First-principles data

Q: What does DFT-HSE06 give for La2Y2O5(O2) (space group C2/m)?
A: The calculated minimum direct energy gap is 5.27 eV and the calculated E_gap with SO coupling is 5.27 eV.

Q: What does DFT-HSE06 give for SrCuAlSi2S7 (space group P31)?
A: The calculated minimum direct energy gap is 2.78 eV.

Task: estimate the DFT-HSE06 result for PbHfO4 (space group #30).
Answer: calculated minimum direct energy gap 2.82 eV

Q: What does DFT-HSE06 give for Mg2NiO4 (space group #91)?
A: The calculated minimum direct energy gap is 3.27 eV.

In experiments on HfO2 (P21/c), the smallest direct gap is 5.61 eV (monoclinic, powder, 300 K, diffuse reflectance) and the band gap is 6.0 eV (monoclinic, approximate).
Task: estimate the DFT-HSE06 result for monoclinic hafnium dioxide.
Answer: calculated minimum direct energy gap 5.77 eV and calculated E_gap with SO coupling 5.69 eV

Task: estimate the DFT-HSE06 result for Sr5Cd3Sb3F7 (space group #129).
Answer: calculated minimum direct energy gap 1.73 eV and calculated E_gap with SO coupling 1.50 eV

Measurements on Zn3P2 (P42/nmc) find a band gap of 1.5 eV (tetragonal, direct).
Q: What does DFT-r2SCAN give for alpha-zinc phosphide (space group #137)?
A: The calculated minimum direct energy gap is 0.68 eV.

Task: estimate the DFT-HSE06 result for Na2AlSi3ON5 (space group #144).
Answer: calculated minimum direct energy gap 5.38 eV

Task: estimate the DFT-HSE06 result for Hg5Al2Te8 (space group I-4m2).
Answer: calculated minimum direct energy gap 1.12 eV and calculated E_gap with SO coupling 0.84 eV

Experiment gives BeGeN2 (Pmc21) a band gap of 4.9 eV (powder, diffuse reflectance).
Task: estimate the DFT-HSE06 result for chalcopyrite BeGeN2.
Answer: calculated minimum direct energy gap 4.50 eV and calculated E_gap with SO coupling 4.44 eV